Computed values

MACE-MPA-0 (machine-learned potential) run on MgZnO2 (R3m), +1.5% biaxial strain in the (0001) plane finished: volume = 13 Å³ per atom
DFT (PBEsol) run on tantalum niobium nitride (TaNb2N3) (#156) finished: lattice constant a = 3.143 Å, lattice constant c = 18.01 Å, density = 8.811 g/cm³, mean distance to the nearest neighbour = 1.971 Å
DFT (PBE) run on cubic perovskite CsHgF3, ε_biax = +2% in the (001) plane, all other strains zero finished: energy relative to the unstrained cell = 5.247 meV/atom, mean in-plane stress, positive in tension = 1.982 GPa
DFT (PBE) run on cesium potassium hafnium fluoride (CsKHfF6) (#156), biaxially strained by -1.2% in the (0001) plane finished: volume = 19 Å³ per atom
DFT (r2SCAN) run on GaIn6As5Sb2 (#160) (remark: doubtful: it includes the strain energy of another functional's geometry) finished: formation energy = -0.3 eV per atom
PET-OMat-S+D3(BJ) (machine-learned potential) run on hafnium zirconium tin sulfide (HfZrSnS6) (#156), biaxially strained by +1.5% in the (0001) plane finished: volume = 22 Å³ per atom
DFT (PBEsol) run on ordered ZnS0.5Se0.5 (#8) finished: hole mass (harmonic mean over directions) = 0.335 m_e
DFT (PBE) run on sodium silver oxide (NaAgO) (#139) finished: mean electron effective mass = 0.54 electron masses
hybrid DFT (HSE06) run on lead hafnium tin oxide (Pb2HfSnO6) (#123) finished: calculated smallest direct gap = 3.620 eV
EAM (force field) run on CuFe (R-3m) finished: elastic constant C44 = 31.10 GPa, Poisson's ratio (Hill average) = 0.381, longitudinal speed of sound in a polycrystal = 4.635 km/s, transverse speed of sound in a polycrystal = 2.032 km/s, elastic Debye temperature = 299.7 K
DFT (PBE) run on ordered PbS0.5Se0.5 (#123), biaxially strained by +2.4% in the (001) plane finished: energy relative to the unstrained cell = 11.86 meV/atom, mean in-plane stress, positive in tension = 2.635 GPa
MACE-MPA-0 (machine-learned potential) run on 6H-SiC (P63mc) (remark: doubtful: it includes the strain energy of another functional's geometry) finished: formation energy = -0.3 eV per atom [experimental value: formation enthalpy -65.2 kJ/mol (6H, 298 K)]
DFT (PBE) run on cadmium mercury telluride (Cd5HgTe6) (#12) finished: volume = 30 Å³ per atom
PBE+D3 run on wurtzite-derived zinc silicon nitride, under uniaxial strain of -2% in the [001] direction finished: hole mass (harmonic mean over directions) = 1.082 m_e, energy relative to the unstrained cell = 4.628 meV/atom, uniaxial stress, positive in tension = -7.263 GPa
DFT (LDA) run on calcium aluminum germanide (CaAl2Ge2) (#164), in the CaAl2Si2 lattice finished: density of states within about 0.2 eV of the Fermi level = 0.119 states/eV per atom
DFT (PBEsol) run on TiSiC2 (#186) finished: mean electron effective mass = 0.65 electron masses
DFT (PBEsol) run on spinel MgRh2O4, biaxially strained by -1% in the (111) plane finished: hole mass (harmonic mean over directions) = 2.971 m_e, energy relative to the unstrained cell = 1.908 meV/atom, mean in-plane stress, positive in tension = -2.555 GPa
SCAN run on CoSi2 (P-3m1), on the lattice of CoGe2 finished: net magnetic moment = 0.3 μB per atom
HSE06@PBE run on carbon dioxide (#136), at p = 9 GPa finished: calculated band gap = 2.5 eV
DFT (PBEsol) run on Ba2SnTiO6 (Fm-3m), +2% uniaxial strain along [001] finished: energy relative to the unstrained cell = 3.599 meV/atom, uniaxial stress, positive in tension = 4.405 GPa
DFT (PBE) run on Cs3AuSe (P63/mmc) finished: hole mass (harmonic mean over directions) = 2.898 m_e
PW91 run on LuNbO4 (P-4m2), at 12 GPa finished: hole mass (harmonic mean over directions) = 1.365 m_e
PET-MAD-S 1.6 (machine-learned potential) run on Al5InGa2Sb2As6 (#6) finished: bulk modulus = 61 GPa
PBE+D3(BJ) run on titanium disulfide (#164), biaxially strained by +3% in the (0001) plane finished: lattice constant a = 3.458 Å, lattice constant c = 5.448 Å, density = 3.297 g/cm³, mean distance to the nearest neighbour = 2.431 Å, shortest distance from S to its first shell of neighbours = 2.431 Å, longest distance from S to its first shell of neighbours = 2.431 Å [experimental value: unstrained TiS2 (CdI2 type, P-3m1): a = 3.412 Å; unstrained TiS2 (P-3m1): density 3.22 g/cm³ (293 K)]
DFT (PBEsol) run on copper thallium selenide (Cu2TlSe2) (#139), under uniaxial strain of +3% in the [100] direction finished: density of states within about 0.2 eV of the Fermi level = 0.482 states/eV per atom, energy relative to the unstrained cell = 2.979 meV/atom, uniaxial stress, positive in tension = 1.691 GPa
PET-OMat-S (machine-learned potential) run on ZrZn (Pm-3m) (remark: without LO-TO splitting) finished: highest zone-center phonon frequency = 172 cm⁻¹
CHGNet 0.3.0 (machine-learned potential) run on cesium silver fluoride (CsAgF3) (#140), biaxially strained by +2.4% in the (001) plane finished: energy relative to the unstrained cell = 0.658 meV/atom, mean in-plane stress, positive in tension = 0.413 GPa
r2SCAN+rVV10 run on zinc tin oxide (ZnSnO2) (#99) (remark: doubtful: it includes the strain energy of another functional's geometry) finished: formation energy = -1.3 eV per atom
B3PW91 run on 4H diamond (carbon) finished: calculated smallest direct gap = 7.182 eV [experimental value: C (Fd-3m): smallest direct gap 7.3 eV (ultraviolet reflectance with Kramers-Kronig analysis)]
DFT (PBEsol) run on ordered W0.5Mo0.5O3 (#103) finished: lattice constant a = 5.197 Å, lattice constant c = 7.949 Å, density = 5.813 g/cm³, mean distance to the nearest neighbour = 1.815 Å, shortest distance from O to its first shell of neighbours = 1.715 Å, longest distance from O to its first shell of neighbours = 1.901 Å
DFT (PBEsol) run on CsGa7 (R-3m), -4.5% uniaxial strain along [1-100] (remark: doubtful) finished: shortest distance from Ga to its first shell of neighbours = 2.522 Å
DFT (PBE) run on nickel titanium silicide (Ni4TiSi3) (#146) finished: formation energy = -0.5 eV per atom